Computed values

## CFeMoSi₂Y₂ (Cm)
HSE12+SOC results
volume per atom: 16.2 A^3/atom

## AgBC₄N₄ (P-43m), -0.8% uniaxial strain along [001]
r2SCAN results
conduction-band effective mass: 2.57 mₑ

## Ru8Si (I4/mmm), +2.4% uniaxial strain along [110]
r2SCAN results
calculated band gap: 0.00 eV

## GaNiZn₂ (P6₃/mmc)
HSE06 results
calculated band gap: 0.00 eV

## Au₆In₅ (C2/m)
PBEsol results
formation enthalpy: -0.19 eV/atom

## Al₂Ca (R-3m)
HSE06 results
DOS within ~0.2 eV of E_F: 0.279 states/eV per atom

## AgAlS2 (P3m1), -1% uniaxial strain along [11-20]
B3PW91 results
calculated band gap: 3.10 eV
experimental value: AgAlS2 (I-42d): band gap 3.19 eV (the energy of the direct band-edge exciton, at 300 K, by thermoreflectance spectroscopy, on a single crystal)

## Cd3SnTe4 (Pm-3m), +0.75% shear strain between [110] and [001]
PBEsol results
DOS within ~0.2 eV of E_F: 0.209 states/eV per atom
strain energy E_s: 0.068 meV per atom
τ_shear: 0.147 GPa

## Pd₂PtTl (P4/mmm)
r2SCAN results
mass density: 15.22 g/cm^3
mean NN distance: 2.851 Å
lattice parameter a: 4.112 Å
unit cell dimension c: 3.950 Å
mean bond length between the Tl site and its 12 nearest neighbours: 2.870 Å

## Cu2CdSnS4 (P1)
PBEsol results
formation enthalpy: -0.36 eV/atom

## Ni₂Sc (Fd-3m)
HSE06 results
remark: without LO-TO splitting
highest phonon wavenumber at q = 0 (without LO–TO splitting): 332 cm⁻¹

## Hf₂NiSi₂ (C2/m)
LDA results
remark: doubtful: it includes the strain energy of another functional's geometry
formation enthalpy: -0.94 eV/atom

## MgGa6Al (P4/mmm), at 7.5 GPa
HSE06 results
volume per atom: 16.2 A^3/atom

## In₅ZnZr₄ (P4/mmm)
PBEsol results
formation enthalpy: -0.26 eV/atom

## TiGeO4 (I41/amd), on the lattice of ZrGeO4
PBEsol results
conduction-band effective mass: 2.67 mₑ

## HgS (P3₁21)
r²SCAN+D3(BJ) results
volume per atom: 21.0 A^3/atom
experimental value: volume 23.55 Å³/atom (diffraction)

## CaIrMg₂ (Cmcm), +1% biaxial strain in the (001) plane
SCAN+rVV10 results
DOS within ~0.2 eV of E_F: 0.394 states/eV per atom

## Ag5Pd3Al (Imm2), +2.4% biaxial strain in the (010) plane
r2SCAN results
maximum distance from Al to its first-shell neighbors: 2.996 Å
strain component in the direction normal to (010): -2.504 %

## Co₄Cu₃Si (I4/mmm)
LDA results
DOS within ~0.2 eV of E_F: 1.078 states/eV per atom
spin polarization ratio near the Fermi energy: -70.39 %
max. atomic spin moment m_s: 0.741 Bohr magnetons

## C₉H₈INO₂S (P-1), at 1.5 GPa
r²SCAN50+SOC results
calculated smallest valence-to-conduction band gap at the same k-point: 6.035 eV

## MoV₄ (R-3m)
PET-OMat-S (machine-learned potential) results
arithmetic mean of the Voigt and Reuss shear moduli: 26.11 GPa
Young's modulus (Voigt–Reuss–Hill average): 74.79 GPa
elastic constant C11: 217.1 GPa
elastic constant C12: 159.4 GPa
elastic constant C13: 172.2 GPa
elastic constant C33: 208.7 GPa

## BaO₄PtTl₂ (I-4m2)
PBEsol results
remark: doubtful: a missing or small moment may come from starting with too little spin, or none
formation enthalpy: -1.07 eV/atom

## Al₃Pt₂ (P6₃/mmc), at 9 GPa
LDA results
volume per atom: 15.7 A^3/atom

## Ga8P3Sb5 (P3m1)
BEEF-vdW results
formation enthalpy: -0.18 eV/atom